Calculated properties

Calculations on CaSb2SnO6 (R3, no. 146) with MACE-MPA-0 (machine-learned potential) yield a cell volume per atom of 16.9 Å³ per atom. Calculations on Ti2In (P63/mmc) with AM05 yield an average DOS within approximately ±0.2 eV of the Fermi level of 1.343 states/eV per atom. Calculations on W4MoN5 (P-6m2) with PBEsol yield a cell volume per atom of 10.0 Å³ per atom. With r2SCAN+D3(BJ)-ATM, we obtain for Rb2ZnSnTe4 (I-42m) a cell volume per atom of 35.0 Å³ per atom. Calculations on Ti3MoRu2 (Cmmm) with LDA yield an average DOS within approximately ±0.2 eV of the Fermi level of 0.767 states/eV per atom. Calculations on elemental silicon with HISS yield a calculated lowest direct band-gap energy E_dir of 3.706 eV. Measurements on it find a smallest direct gap of 3.4 eV (298 K, at Γ). Calculations on TaIr2Ga (I4/mmm, no. 139) with MACE-MPA-0 (machine-learned potential) (remark: without LO-TO splitting) yield a highest Γ-point phonon frequency of 194 cm^-1. With PBEsol, we obtain for Be2Zn3Se4Te (R3m) (-2% biaxial strain in the (11-20) plane) a cell volume per atom of 20.7 Å³ per atom. With WC, we obtain for Sc4Se4TeS (C2/m, no. 12) a directionally averaged hole effective mass (harmonic mean) of 0.286 m₀. Calculations on In2SSe2 (I41md) with r2SCAN (remark: doubtful) yield a c-axis phonon thermal conductivity κ_ph at T = 300 K of 1.458 W/m·K. With OFR2, we obtain for cubic lanthanum aluminum oxide a cell volume per atom of 10.7 Å³ per atom. In the lab, it shows a volume of 11.08 Å³/atom (diffraction). With PET-OMat-S+D3(BJ) (machine-learned potential), we obtain for P2S (P2_1/m, no. 11) a cell volume per atom of 18.7 Å³ per atom.